DFT results

| formula | symmetry | case | method | remark | work function Φ [eV] | observed |
|---|---|---|---|---|---|---|
| zincblende InBi | - | (110) surface, film thickness 7.1 Å | PBEsol | - | 4.19 | - |
| As4P3I3 | Cm | sheet, 1 layer | PBE+D3(BJ) | doubtful | 4.86 | - |
| monoclinic Au<sub>9</sub>HgSn<sub>2</sub> | C2 | (100) surface, film thickness 13.2 Å | PBE | - | 4.56 | - |
| TiAlN2 | P3m1 | (11-20) surface, 7.9 Å film | LDA | - | 3.42 | - |
| rocksalt ZrN | - | (001) surface, film thickness 18.2 Å | PBE | - | 2.23 | ZrN (Fm-3m): work function 3.9 eV |
| hexagonal AgAuIn<sub>2</sub>O<sub>4</sub> | P-6m2 | (11-20) surface, film thickness 8.2 Å | PBE+D3 | - | 4.50 | - |
| Ti3HfCN3 | R3m | (11-20) surface, 4.6 Å film | PBE | - | 3.40 | - |
| SnBiSbTe<sub>4</sub> | - | Al<sub>Sn</sub> center in a sheet, 1/4 substitution | PBE | - | 4.44 | - |
| δ-WN | - | (11-20) surface, film thickness 5.7 Å | PBEsol | - | 4.54 | WN (phase not stated): work function 5 eV |
| rhombohedral BaPb<sub>3</sub> | R-3m | (0001) surface, film thickness 22.6 Å | PBE | - | 3.11 | - |
| TaSi2C3 | P3m1 | (11-20) surface, 4.7 Å film | LDA | - | 4.67 | - |
| tetragonal RuNiCu<sub>3</sub> | I4mm | (110) surface, film thickness 7.1 Å | PBEsol | - | 4.85 | - |
| 1T-NiTe2 | P-3m1 | (11-20) surface, 7.7 Å film | r2SCAN | - | 4.77 | NiTe2 (P-3m1): work function 4.5 eV (single crystal, (0001) face, 300 K, low-energy cutoff in two-photon photoemission) |
| cubic Au<sub>3</sub>Zn | Pm-3m | (111) surface, film thickness 9.3 Å | PBEsol | doubtful | 5.13 | - |
| Ta<sub>4</sub>NbC<sub>5</sub> | - | slab cut parallel to the (100) plane, ~9 Å thick ({211} of the parent cubic lattice), outermost Ta replaced by Ti | r2SCAN | - | 3.98 | - |
| anatase IrO2 | I41/amd | (110) surface, 4.1 Å film | PBEsol | - | 5.25 | - |
| Sr2CuO3 | Immm | (001) surface, 12.7 Å film | PBE+D3 | - | 2.05 | - |
| orthorhombic Co<sub>2</sub>C | Pnnm | (001) surface, film thickness 5.7 Å | LDA | - | 5.47 | - |
| FeNiSi4 | R-3m | (11-20) surface, 3.8 Å film | LDA | doubtful | 4.82 | - |
| NbTaSi2 | Amm2 | (010) surface, 8.2 Å film | RPBE | - | 3.98 | - |
| IrNiGe2 | Pmn21 | (100) surface, 5.4 Å film | revPBE | - | 4.32 | - |
| orthorhombic Nb<sub>3</sub>TiO<sub>8</sub> | Cmmm | (010) surface, film thickness 3.5 Å | r2SCAN | - | 5.31 | - |
| trigonal NbSeTe | P-3m1 | 2D form, 1-layer | rev-vdW-DF2 | doubtful | 5.46 | - |
| rhombohedral CoAl | R-3m | (10-11) surface, film thickness 4.7 Å | PBE | - | 4.48 | - |
| NbS2 | - | sheet | r2SCAN | - | 6.22 | - |
| hcp Sc | P63/mmc | (0001) surface, 15.3 Å film | LDA | - | 3.72 | Sc (P63/mmc): work function 3.5 eV |
| CsCl-type AlFe | - | (110) surface, film thickness 6.0 Å | PBEsol | - | 4.81 | - |
| tetragonal RuNiSi<sub>4</sub> | P4/mmm | (101) surface, film thickness 9.5 Å | r2SCAN | - | 5.12 | - |
| tetragonal LaCu<sub>2</sub>Ge<sub>2</sub> | I4/mmm | (100) surface, film thickness 4.2 Å | PBEsol | - | 3.96 | - |
| monoclinic HfZrH<sub>4</sub> | C2/m | (010) surface, film thickness 5.3 Å | r2SCAN | - | 2.64 | - |
| tetragonal Mn<sub>2</sub>CdSi | P4/mmm | (110) surface, film thickness 7.7 Å | PBEsol | - | 4.50 | - |
| tetragonal RhNiAl<sub>2</sub> | P4/mmm | (110) surface, film thickness 8.3 Å | optB88-vdW | - | 4.70 | - |